crystal  symmetry  theory  volume [Å^3/atom]  experimental value
Ga3HfZn3  R-3m, #166  PET-MAD-S 1.6 (machine-learned potential)  18  -
AlCo2Si  Fm-3m, #225  MACE-MPA-0 (machine-learned potential)  11  -
Au2Nb  Cmcm, #63  PBEsol  17  Au2Nb (P6/mmm): volume 16.89 Å³/atom (diffraction)
BCu3Mg  Pm-3m, #221  LDA  12  -